When Nb5C2N3 (space group Immm) is calculated with PET-OMAD-S (machine-learned potential), the bulk modulus B_0 is 291 GPa.
When GeSn2SiO8 (space group C2/m) is calculated with MACE-MPA-0 (machine-learned potential), the bulk modulus B_0 is 206 GPa.
We ran PET-MAD-S 1.6 (machine-learned potential) on In2Ga2P3Sb (space group Pm) and found that its bulk modulus B_0 is 61 GPa.
We ran GFN1-xTB (tight binding) on fcc Ir (space group Fm-3m) and found that its bulk modulus B_0 is 214 GPa. As measured, it has a bulk modulus of 355 GPa (fcc, 300 K).
We ran GGA-PBEsol on Cs2BiSbTe4 (space group C2/m) and found that its bulk modulus B_0 is 28 GPa.
When ScInSi2O7 (space group C2) is calculated with SevenNet-l3i5 (machine-learned potential), the bulk modulus B_0 is 153 GPa.
We ran PET-OMAD-S (machine-learned potential) on K3SbS3 (space group R3c) and found that its bulk modulus B_0 is 16 GPa.
We ran GGA-PBEsol on LiPbH3 (space group Pm-3m) and found that its bulk modulus B_0 is 46 GPa.
When IrPt3Si4 (space group Pm) is calculated with PET-OMat-S (machine-learned potential), the bulk modulus B_0 is 187 GPa.
When RbMg2BO3F2 (space group R32) is calculated with SevenNet-l3i5 (machine-learned potential), the bulk modulus B_0 is 26 GPa.
We ran RPBE on Ti (space group Fm-3m) and found that its bulk modulus B_0 is 101 GPa. Experiment gives Ti (hcp, P63/mmc) a bulk modulus of 107 GPa (polycrystal).
When Eu3O2S (space group P-3m1) is calculated with MACE-MPA-0 (machine-learned potential), the bulk modulus B_0 is 76 GPa.
When wurtzite CdTe (space group P63mc) is calculated with AM05, the bulk modulus B_0 is 36 GPa. Measurements on CdTe (F-43m) find a bulk modulus of 42.1 GPa.
We ran rev-vdW-DF2 on 1T-HfSe2 and found that its bulk modulus B_0 is 35 GPa.
We ran GFN1-xTB (tight binding) on rock-salt BeTe and found that its bulk modulus B_0 is 103 GPa. Experiment gives BeTe (zinc blende (B3), F-43m) a bulk modulus of 66.8 GPa (powder, 300 K).
When NbWCo6 (space group P-6m2) is calculated with PET-OMat-S (machine-learned potential), the bulk modulus B_0 is 238 GPa.
When AlBN2 (space group P3m1) is calculated with MACE-MPA-0 (machine-learned potential), the bulk modulus B_0 is 226 GPa.
We ran GGA-PBEsol on In2Te5 (space group I4/m) and found that its bulk modulus B_0 is 20 GPa.
When La4Mn3FeSi4 (space group Pmm2) is calculated with PET-OMat-S (machine-learned potential), the bulk modulus B_0 is 21 GPa.
We ran GGA-PBE on ZnHgS2 (space group P4/mmm) and found that its bulk modulus B_0 is 75 GPa.
We ran Stillinger-Weber (force field) on Cd3Hg2S2Te3 (space group Cm) and found that its bulk modulus B_0 is 50 GPa.
When Pb5CdTe6 (space group C2/m) is calculated with PET-MAD-S 1.6 (machine-learned potential), the bulk modulus B_0 is 39 GPa.
When t-ZrO2 is calculated with PET-OMAD-S+D3(BJ) (machine-learned potential), the bulk modulus B_0 is 192 GPa. Experiment gives ZrO2 (phase not stated) a bulk modulus of 212 GPa.
We ran GGA-PBE on rock-salt TaC (space group Fm-3m) and found that its bulk modulus B_0 is 328 GPa. As measured, it has a bulk modulus of 330 GPa.